DFT results

With HSE, we obtain for a NaHgF3(11-20) slab (space group R3c) (thickness t = 8.8 Å) a calculated minimum direct energy gap of 3.973 eV.
With HSE12s, we obtain for a gallium monophosphide(100) slab (space group P4_2/mnm) (thickness t = 13.3 Å) a calculated minimum direct energy gap of 2.247 eV. In the lab, bulk GaP (F-43m) shows a smallest direct gap of 2.9 eV (300 K).
Calculations on Tl2ZnSiTe4 (space group I-42m) with HSE yield a calculated minimum direct energy gap of 1.023 eV.
With GGA-PBEsol, we obtain for a (010) film of SiS2 (about 12 Å thick, with Se for the outermost S) a calculated minimum direct energy gap of 2.282 eV.
Calculations on a freestanding sheet of diindium trisulfide (space group Cm) (layer count 1) with rVV10 yield a calculated minimum direct energy gap of 1.625 eV. In experiments on bulk In2S3 (β, I41/amd), the smallest direct gap is 2.03 eV (300 K, optical).
Calculations on Tl5Cl3Br2 (space group C2/m) with vdW-DF2 yield a calculated minimum direct energy gap of 2.318 eV.
Calculations on α-zirconium chloronitride (space group Pmmn) with HSE06+D3(BJ) yield a calculated minimum direct energy gap of 2.915 eV. In the lab, ZrNCl (R-3m) shows a smallest direct gap of 3.4 eV (at an unstated temperature, by optical absorption).
Calculations on BaAgBiTe3 (space group P2_1/m) with r²SCAN yield a calculated minimum direct energy gap of 1.020 eV.
With HSE, we obtain for a MgCd3Se3Te(11-20) slab (space group P3m1) (thickness t = 6.5 Å) a calculated minimum direct energy gap of 2.616 eV.
With TM, we obtain for the (100) surface of MgTl2SiTe4 (space group I-42m) (12.5 Å film) a calculated minimum direct energy gap of 1.043 eV.
With HSE, we obtain for the (10-11) surface of ilmenite-type ZnTiO3 (space group R-3) (8.4 Å film) a calculated minimum direct energy gap of 4.595 eV. Experimentally, bulk ZnTiO3 (R-3) has a band gap of 3.06 eV.
With GGA-PBEsol, we obtain for RbScGeCl6 (space group P312) a calculated minimum direct energy gap of 3.092 eV.
Calculations on YVN2 (space group P6_3/mmc) with r²SCAN (remark: doubtful: the gap is so narrow that the bands may be crossed or inverted) yield a calculated minimum direct energy gap of 0.403 eV.
Calculations on the (100) surface of Zn2SiO4 (space group I-42m) (9.4 Å film) with HSE yield a calculated minimum direct energy gap of 4.439 eV. As measured, bulk Zn2SiO4 (willemite, R-3) has a band gap of 5.4 eV.
With HSE, we obtain for a MgCdHgTe3(010) slab (space group Cm) (thickness t = 9.2 Å) a calculated minimum direct energy gap of 2.193 eV.
With r2SCAN+D3(BJ), we obtain for a RbGeO6I(11-20) slab (space group P312) (thickness t = 10.1 Å) a calculated minimum direct energy gap of 1.752 eV.
Calculations on a Cs2MgI4(100) slab (space group I4/mmm) (thickness t = 5.8 Å) with HSE03 yield a calculated minimum direct energy gap of 4.065 eV.
Calculations on a Sc3GaN4(010) slab (space group C2/m) (thickness t = 7.8 Å) with HSE12+SOC yield a calculated minimum direct energy gap of 2.189 eV.
Calculations on a HgZnSe2(110) slab (space group I-42d) (thickness t = 6.3 Å) with GGA-PBEsol yield a calculated minimum direct energy gap of 1.238 eV.
With HSE, we obtain for the (11-20) surface of KCuTe (space group P63/mmc) (11.0 Å film) a calculated minimum direct energy gap of 2.194 eV.
Calculations on a (11-20)-oriented film of Ba2AgSi (about 9 Å thick, orientation given in the ordered crystal's axes, with copper in place of the outermost silver) with r²SCAN (remark: doubtful: the cells may be in different spin or electronic states, so their differences needn't come from the stated change) yield a calculated minimum direct energy gap of 0.415 eV.
With DFT-LDA, we obtain for Ag2HgSI2 (space group Cmc2_1) a calculated minimum direct energy gap of 1.263 eV.
With HSE, we obtain for LiAuH2 (space group R-3m) a calculated minimum direct energy gap of 1.241 eV and a directionally averaged hole effective mass (harmonic mean) of 0.147 mₑ.
With DFT-LDA, we obtain for SrAl2Ge2O8 (space group P-3) a calculated minimum direct energy gap of 3.853 eV.
Calculations on a (100)-oriented film of BeZn2Te3 (~8 Å slab cut parallel to {110} of the cubic parent structure, with O occupying the outermost Te sites) with DFT-LDA yield a calculated minimum direct energy gap of 1.047 eV.
With GGA-PBEsol, we obtain for a Ga3Al2Sb5(100) slab (space group C2) (thickness t = 4.8 Å) (remark: doubtful: the gap is so narrow that the bands may be crossed or inverted) a calculated minimum direct energy gap of 0.197 eV. When Al0.4Ga0.6Sb (alloy, F-43m) is measured, the band gap is 1.16 eV (300 K, cast ingot, p-type 8.6e17 to 2.8e18 cm-3, optical).
Calculations on a NaGeP(11-20) slab (space group P6_3mc) (thickness t = 3.6 Å) with HISS yield a calculated minimum direct energy gap of 1.757 eV.
Calculations on a freestanding sheet of Si2Se (space group Cmcm) (2 ML) with HSEsol yield a calculated minimum direct energy gap of 0.541 eV.
Calculations on a sheet of KPb2C2O6F (space group P63/mmc) (2 layers) with r2SCAN+D3(BJ) yield a calculated minimum direct energy gap of 3.564 eV. Experimentally, bulk KPb2C2O6F (P63/mmc) has a band gap of 3.9 eV (UV-vis absorption edge).
With HSE06@PBE, we obtain for zirconium(IV) selenide (space group Pca2_1) a calculated minimum direct energy gap of 1.833 eV. In experiments on ZrSe2 (P-3m1), the smallest direct gap is 1.61 eV.
With GGA-PBEsol, we obtain for LaAlWO6 (space group P312) a calculated minimum direct energy gap of 3.098 eV.
Calculations on the (110) surface of Cd2SPo (space group I-42d) (6.7 Å film) with GGA-PBEsol yield a calculated minimum direct energy gap of 1.225 eV.